Computed values

PBEsol run on rhombohedral PbZn6Te7 (space group R3m) finished: volume per atom = 30 A^3/atom
PBEsol run on CrTi2HfC2N2 (space group Cm), Cm order with 29% unlike pairs finished: volume per atom = 10 A^3/atom
SevenNet-0+D3(BJ) (machine-learned potential) run on monoclinic Cs2UO2Cl4 (space group C2/m), +2.25% biaxial strain in the (001) plane finished: volume per atom = 30 A^3/atom [measured: unstrained Cs2UO2Cl4 (C2/m): volume 28.58 Å³/atom (100 K, diffraction)]
BLYP+D3 run on trigonal NaLiZnS2 (space group P3m1), -0.75% biaxial strain in the (0001) plane finished: volume per atom = 18 A^3/atom
PBEsol run on trigonal Ga2BAs2Sb (space group P3m1) finished: volume per atom = 21 A^3/atom
HSE06+D3(BJ) run on C7H8Se (space group P21) finished: volume per atom = 11 A^3/atom
HSE06+D3 run on SiSe2 (space group I4/mcm) finished: volume per atom = 33 A^3/atom [measured: SiSe2 (Ibam): volume 28.28 Å³/atom (diffraction)]
PET-OMAD-S (machine-learned potential) run on monoclinic NbMo4PtAl2 (space group Pm) finished: volume per atom = 15 A^3/atom
PET-OMat-S (machine-learned potential) run on tetragonal LaCoNb2O7Cl (space group P4/mmm) finished: volume per atom = 15 A^3/atom
LDA run on cubic Tl4MoS4 (space group P-43m) finished: volume per atom = 25 A^3/atom
PET-OMat-S (machine-learned potential) run on CoNi2Sn3 (space group P-3m1) finished: volume per atom = 16 A^3/atom
r2SCAN+D3(BJ) run on trigonal GaYN2 (space group P-3m1) finished: volume per atom = 14 A^3/atom
PET-MAD-S 1.6+D3(BJ) (machine-learned potential) run on rhombohedral KNaLiAu3P2 (space group R3m) finished: volume per atom = 22 A^3/atom
PET-OMAD-S (machine-learned potential) run on tetragonal Zr4GaSi (space group I422), at 1.5 GPa finished: volume per atom = 19 A^3/atom
PET-OMAD-S (machine-learned potential) run on La2AsPO8 (space group I-4), +1% uniaxial strain along [100] (remark: doubtful: the cells may differ in a second way, such as a distortion that only some of them made, so their differences needn't come from the stated change) finished: volume per atom = 13 A^3/atom
rVV10 run on trigonal TiW3S4Se4 (space group P3m1) finished: volume per atom = 20 A^3/atom
r²SCAN run on IrCu3 (space group C2/m), +1% biaxial strain in the (001) plane finished: volume per atom = 12 A^3/atom
PET-OMAD-S+D3(BJ) (machine-learned potential) run on C4H6Cl10Si4 (space group P-1), at 4 GPa finished: volume per atom = 15 A^3/atom [measured: C4H6Cl10Si4 (P-1) at ambient pressure: volume 18.94 Å³/atom (293 K, diffraction)]
r²SCAN run on TaNbB3 (space group Amm2), +0.5% uniaxial strain along [010] finished: volume per atom = 10 A^3/atom
r²SCAN run on tetragonal MgCdZn2S4 (space group I-4m2) finished: volume per atom = 18 A^3/atom
PBEsol run on MnCoB2 (space group Pmc21) finished: volume per atom = 8 A^3/atom
CHGNet 0.3.0 (machine-learned potential) run on tetragonal Gd2CrO6 (space group I-42m) finished: volume per atom = 14 A^3/atom
EAM (force field) run on tetragonal CoPd2Ni2 (space group I4mm) finished: volume per atom = 13 A^3/atom
HSEsol run on tetragonal Hf3Mn2Ag (space group P4/mmm), at 5 GPa finished: volume per atom = 16 A^3/atom